DFT results

| crystal | symmetry | case | functional | result | observed |
|---|---|---|---|---|---|
| CdHg6ZnS8 | P-42m | neutral Zn-on-Hg antisite (site 3 of 3), 32-atom cell | DFT-HSE06 | calculated largest energy gap near the Fermi level 0.975 eV; calculated E_gap (HOMO-LUMO) 0.975 eV | - |
| RbTlBr3 | R-3, no. 148 | - | DFT-HSE06 | calculated largest energy gap near the Fermi level 1.791 eV; calculated E_gap (HOMO-LUMO) 1.569 eV | - |
| LiBeN | P21/c, no. 14 | - | DFT-HSE06 | calculated largest energy gap near the Fermi level 3.922 eV; calculated E_gap (HOMO-LUMO) 3.922 eV | - |
| Sc3InS6 | R3, no. 146 | As at the S position (site 2 of 2), 16.7% As | DFT-HSE06 | calculated largest energy gap near the Fermi level 0.654 eV; calculated E_gap (HOMO-LUMO) 0.654 eV; net spin magnetic moment per cell 1 μB; maximum spin magnetic moment on a single atom 0.457 μB | - |
| zircon-type ScVO4 | - | Te at the Sc position, 1 in 8 | CAM-B3LYP | calculated largest energy gap near the Fermi level 5.883 eV; calculated E_gap (HOMO-LUMO) 5.883 eV; net spin magnetic moment per cell 1 μB; maximum spin magnetic moment on a single atom 0.738 μB | undoped ScVO4 (I41/amd): optical gap 3.49 eV (77 K, lowest band of the luminescence excitation spectrum) |
| SnC | P3m1, no. 156 | - | HSE06@PBE | calculated largest energy gap near the Fermi level 1.541 eV; calculated E_gap (HOMO-LUMO) 1.541 eV | - |
| Ca2PtO4 | Cmmm | - | DFT-HSE06 | calculated largest energy gap near the Fermi level 3.142 eV; calculated E_gap (HOMO-LUMO) 3.142 eV | - |
| Pb7S5Se2 | R-3m, no. 166 | neutral vacant Pb site (site 3 of 4), 42-atom cell | DFT (LDA) | calculated largest energy gap near the Fermi level 0.437 eV; calculated E_gap (HOMO-LUMO) 0.000 eV | - |